## orthorhombic stannic oxide (Pbca)
SG4 results
cell volume per atom: 12.8 Å³/atom
experiment: SnO2 (P42/mnm): volume 11.92 Å³/atom (diffraction)

## tetragonal TbYIn2Al4 (P4/mmm)
PBEsol results
C13: 36.69 GPa
C33: 141.4 GPa
C44: 59.05 GPa
max. atomic spin moment m_s: 5.905 μB
ν_VRH: 0.196
speed of sound (longitudinal, polycrystalline): 4.989 km s⁻¹

## monoclinic CoFCl (P21/m), uudd state
LDA results
net magnetic moment μ: 0.00 μB per atom

## MgPb3SnS5 (R3m)
MACE-MPA-0 (machine-learned potential) results
lowest q = 0 optical phonon frequency ν_opt (minus sign if imaginary): 27.27 cm⁻¹